DFT results

Compound	Symmetry	Case	Method	Remark	Result	measured
TaNi3	Pm-3m	-	LAK	-	E_form -0.07 eV atom⁻¹	-
Sr2IrRuFe2Sn4	C222	on the lattice of Sr2IrRuFe2Ge4	HSEsol	-	total magnetic moment per atom 0.57 μB/atom	-
ScYO4	Cm	at 3 GPa	HSE06	-	cell volume per atom 11.5 Å³/atom	-
TaZr2C3	P-3m1	-	r2SCAN	-	N(E) within ~0.2 eV of EF 0.233 states/eV per atom	-
Ti2MgO4 spinel	Fd-3m	+2% biaxial strain in the (110) plane	LDA	-	theoretical energy band gap 0.00 eV	-
Mg2RuInGa2	C2/m	-	SevenNet-0 (machine-learned potential)	-	cell volume per atom 18.8 Å³/atom	-
HfGe3O8	P2/m	on the lattice of HfTi3O8	HSE06	-	theoretical lowest direct bandgap 2.680 eV	-
In2Al5Sb7	R3m	on the lattice of In2Ga5Sb7	HSE06	-	theoretical lowest direct bandgap 1.232 eV	-
AgCo3Ca2	R-3m	-	PBEsol	-	N(E) within ~0.2 eV of EF 0.789 states/eV per atom; spin polarization near the Fermi level -50.26 %; shear modulus (VRH average) 42.28 GPa; Young's modulus E in the Hill approximation 110.0 GPa; elastic modulus C11 159.5 GPa; elastic modulus C12 77.31 GPa	-
CuNb3	Cmmm	-	r2SCAN	-	ρ_calc 8.624 g/cm³; average nearest-neighbor distance ⟨dNN⟩ 2.707 Å; unit cell dimension a 3.435 Å; unit cell dimension b 4.277 Å; c-axis lattice parameter 8.973 Å; mean Cu-site bond distance (CN = 14) 2.896 Å	-
Pt2Mo-type Ni2V	Immm	+1% uniaxial strain along [001]	r2SCAN+rVV10	-	cell volume per atom 11.0 Å³/atom	unstrained Ni2V (Immm): volume 11.57 Å³/atom (diffraction)
marshite (CuI)	-	-	LDA	-	E_form -0.38 eV atom⁻¹	formation enthalpy -67.8 kJ/mol (298.15 K)
IrW7	Pm-3	-	r2SCAN	doubtful	N(E) within ~0.2 eV of EF 0.619 states/eV per atom	-
Cd2ZnBeSe4	P-42m	-	PBEsol	-	cell volume per atom 23.5 Å³/atom	-
Sc2InGaN4	R3m	+1.6% uniaxial strain along [0001]	PBEsol	-	E_strained − E_unstrained 3.093 meV atom⁻¹; uniaxial normal stress (compression negative) 5.930 GPa	-
Pd2ScMg2	C2/m	+1.6% uniaxial strain along [001], other dimensions held	r2SCAN	-	N(E) within ~0.2 eV of EF 0.498 states/eV per atom; E_strained − E_unstrained 1.774 meV atom⁻¹; uniaxial normal stress (compression negative) 1.753 GPa	-